First-principles data

Calculations on B4CrMo2Ti (Amm2, orthorhombic) ((100) plane strained biaxially by -2%) with GGA-PBE yield a distance from Mo to its farthest first-shell neighbor of 2.356 Å and a strain perpendicular to the (100) plane of 1.093 %.
With GGA-PBEsol, we obtain for GeN8Si2Sn3 (Pm, monoclinic) ((001) plane strained biaxially by -1.2%) an a of 8.134 Å, a b of 3.138 Å, a lattice constant c of 8.290 Å, a volumetric mass density of 5.356 g cm⁻³, a mean nearest-neighbour (NN) spacing of 1.839 Å and a d_min(Sn–first shell) of 1.986 Å.
With GFN1-xTB (tight binding), we obtain for bcc niobium a G_Hill of 35.59 GPa, a Young's modulus (Voigt–Reuss–Hill average) of 95.47 GPa, a C11 of 141.5 GPa, a C12 of 79.49 GPa, a C44 of 39.03 GPa and a polycrystalline Poisson's ratio ν (Hill average) of 0.341. Experimentally, Nb (Im-3m) has a shear modulus of 37.5 GPa (bcc), a Young's modulus of 103 GPa (bcc, 298 K), a C11 of 246 GPa (single crystal, 300 K), a C12 of 134 GPa (cubic, single crystal, 298 K), a C44 of 28.7 GPa (bcc, 298 K) and a Poisson's ratio of 0.4 (polycrystal, 295 K).
Calculations on SnGe4SeTe4 (Cm) (-2% biaxial strain in the (100) plane) with SCAN (remark: doubtful: the gap is so narrow that the bands may be inverted) yield an effective mass of electrons of 0.20 m0.
Calculations on ordered Sn0.5Ge0.5O2 (P2_1/c, monoclinic) with GGA-PBE yield an effective mass of electrons of 0.18 m0.
Calculations on gallium telluride (P6_3/mmc, hexagonal) with rev-vdW-DF2 (remark: doubtful) yield a mean atomic volume of 30.8 Å³/atom. As measured, GaTe (C2/m) has a volume of 29.94 Å³/atom (diffraction).
With GGA-PBEsol, we obtain for Al2As3Ga (I-4m2, tetragonal) (at the lattice parameters of GaAl2P3) a C33 of 147.6 GPa and a C44 of 53.89 GPa.
Calculations on MoNTi (I-4m2, tetragonal) with PET-OMAD-S (machine-learned potential) yield a ΔE_f of -0.98 eV per atom.
With GGA-PBEsol, we obtain for AgAuGa2O4 (P-6m2, hexagonal) a bulk elastic modulus of 165 GPa.
With GGA-PBE, we obtain for AlGe2Ti3 (P6_3/mmc, hexagonal) a volumetric mass density of 4.843 g cm⁻³, a mean nearest-neighbour (NN) spacing of 2.585 Å, an a of 3.544 Å, a lattice constant c of 19.91 Å and a mean Ge-site bond distance (CN = 6) of 2.556 Å.
Calculations on IrPtGe2 (Pmn21) (at 6 GPa) with GGA-PBEsol yield a mean atomic volume of 15.3 Å³/atom.
Calculations on SrCuZnGe2 (I-4m2) with GGA-PBE yield a DOS within ~0.2 eV of E_F of 0.242 states/eV per atom.
With r²SCAN, we obtain for Co3Ru2Si10 (I4/mmm, tetragonal) a volumetric mass density of 5.454 g cm⁻³, a mean nearest-neighbour (NN) spacing of 2.313 Å, an a of 3.748 Å, a lattice constant c of 28.60 Å and a mean Ru-site bond distance (CN = 8) of 2.458 Å.
With PBE+D3(BJ), we obtain for BiSbSeTe2 (R3m, rhombohedral) an a of 4.243 Å, a lattice constant c of 29.55 Å, a volumetric mass density of 7.192 g cm⁻³ and a mean nearest-neighbour (NN) spacing of 3.018 Å.
Calculations on Mg4S2Te3Zn (Cm, monoclinic) (at the lattice parameters of Cd4ZnS2Te3) with GGA-PBE yield a harmonic mean of the directional hole effective masses of 0.371 m0.
With LAK, we obtain for SnCO4 (Cc) a theoretical energy gap of 2.88 eV.